When Mn2VS4 [C2/m] is calculated with r2SCAN meta-GGA (remark: doubtful), the V/N is 17.7 Å3/atom.

We ran MGGAC on ScInBrI3 [P1, triclinic] and found that its hole effective mass mh* harmonically averaged over directions is 1.054 m_e.

When hexagonal FeGe is calculated with r2SCAN meta-GGA, the calculated Eg is 0.00 eV. When FeGe (P6/mmm) is measured, the band gap is 0 eV (hexagonal kagome (CoSn type), metallic, no gap).

When Sn2Hg3Se2Te3 [C2/m, monoclinic] is calculated with DFT-LDA, the V/N is 26.4 Å3/atom.

We ran WC on FeZrSi [P4/nmm, tetragonal] and found that its average DOS within approximately ±0.2 eV of the Fermi level is 0.514 states/eV per atom.

When Al2Ga2Lu [I4/mmm, tetragonal] (+1% (001) biaxial strain) is calculated with r2SCAN meta-GGA, the average DOS within approximately ±0.2 eV of the Fermi level is 0.407 states/eV per atom and the average in-plane normal stress (+ tensile, − compressive) is 1.306 GPa.

We ran r2SCAN meta-GGA on ReV8 [I4/mmm, tetragonal] and found that its V/N is 13.4 Å3/atom.

When Cu4ScSb2 [P4_2/mnm, tetragonal] is calculated with DFT (PBEsol), the formation enthalpy is -0.21 eV atom⁻¹.